DFT results

spinel zinc thioaluminate by SevenNet-0 (machine-learned potential) => K0 84 GPa
CaZrRh2In10 (Pmmm), uniaxial strain ε = -1.2% along [001] by DFT-PBE => mean density of states in a window of roughly ±0.4 eV centred on EF 0.414 states/eV per atom, E_strain 0.976 meV atom⁻¹, uniaxial tensile stress (negative in compression) -1.067 GPa
cubic lanthanum oxide (Ia-3) by PBE0 => theoretical bandgap 5.64 eV; vs measured: La2O3 (C-form, Ia-3): optical gap = 5.6 eV (film, onset of strong absorption, UV absorption edge)
HfSSe, two-dimensional structure by PET-OMat-S (machine-learned potential) => heat of formation -1.47 eV per atom
RuCoAl2 (P4/mmm), +4.5% [110]/[001] shear strain by DFT (r2SCAN) (remark: without LO-TO splitting) => top zone-centre optical mode 398 cm^-1
GaZnInO4 (R3m) by DFT-PBE => theoretical minimum direct energy gap 1.143 eV; vs measured: GaZnInO4 (R-3m): band gap = 3.5 eV (single crystal)
BaGaGeH (P3m1), under biaxial strain of +3% in the (11-20) plane by DFT-PBE (remark: doubtful) => avg. NN distance rNN 2.185 Å, smallest first-neighbour distance of gallium 1.767 Å, distance from gallium to the furthest atom in its first coordination sphere 1.767 Å
H4CoO2BrCl (Cm) by DFT-PBE => cell volume per atom 14.3 Å³ per atom
Ti3GeO8 (Cmmm), under biaxial strain of -1.2% in the (010) plane by DFT-PBE => directionally averaged hole effective mass (harmonic mean) 2.182 m_e, E_strain 5.654 meV atom⁻¹, avg. in-plane stress (+ = tension) -7.249 GPa
yttrium indium oxide (YInO3) (R3c) by DFT (LDA) (remark: doubtful: it includes the strain energy of another functional's geometry) => heat of formation -2.88 eV per atom
ordered GeS0.25Se1.75, two-dimensional structure by DFT-PBE => theoretical bandgap 0.00 eV
ZrSi (Fm-3m) by DFT (LDA) => heat of formation -0.76 eV per atom; vs measured: ZrSi (FeB type, Pnma): formation enthalpy = -37 kcal/mol (298 K)
CrSeO4 (C2/c) by DFT-PBEsol => total magnetic moment per atom 0.67 Bohr magnetons per atom
YMnBi2 (I4/mmm), under biaxial strain of +4.5% in the (100) plane by DFT-PBE => cell volume per atom 27.4 Å³ per atom
Sr2ZrTiO6 (Pmm2) by rigid-ion Morse (force field) => energy relative to the P4/mmm phase 0.00 meV atom⁻¹
cubic strontium hafnate (Pm-3m) by DFT-PBE => Hill-averaged shear modulus GH 99.97 GPa, modulus of elasticity (Hill average) 249.2 GPa, elastic stiffness coefficient c11 341.6 GPa, elastic stiffness coefficient c12 74.56 GPa, elastic stiffness coefficient c44 82.24 GPa; vs measured: SrHfO3 (orthorhombic perovskite, Pnma): shear modulus = 87.9 GPa (ceramic, 298 K, 91% dense, ultrasonic pulse-echo); SrHfO3 (perovskite, Pnma): Young's modulus = 220 GPa (polycrystal, 91% dense)
InAl3NAs3 (Cm) by DFT-PBE => mean density of states in a window of roughly ±0.4 eV centred on EF 0.055 states/eV per atom
YScN2 (P4/mmm), +1% uniaxial strain along [110] by DFT-PBEsol => cell volume per atom 12.9 Å³ per atom
4H-copper (P63/mmc) by GFN1-xTB (tight binding) => cell volume per atom 14.0 Å³ per atom; vs measured: Cu (Fm-3m): volume = 11.81 Å³/atom (diffraction)
ordered MoS0.5Se1.5, two-dimensional structure, strained -1.6% along both in-plane axes by optB86b-vdW (remark: doubtful) => electron affinity (EA) 4.16 eV
ordered MoS1.5Se0.5 (P3m1) by DFT (r2SCAN) => theoretical bandgap 0.80 eV; vs measured: MoS1.5Se0.5 (alloy, P63/mmc): optical gap = 1.79 eV (1 layer, photoluminescence)
rutile hafnium oxide, external pressure of 3 GPa by WC => cell volume per atom 12.2 Å³ per atom; vs measured: HfO2 (P21/c) at ambient pressure: volume = 11.53 Å³/atom (diffraction)
In2B2P3As (Pmm2) by DFT (LDA) => mean density of states in a window of roughly ±0.2 eV centred on EF 0.081 states/eV per atom
wurtzite InSb (P63mc), -2% biaxial strain in the (0001) plane by DFT-PBEsol => lowest ω_opt(Γ) (< 0 if imaginary) 26.84 cm^-1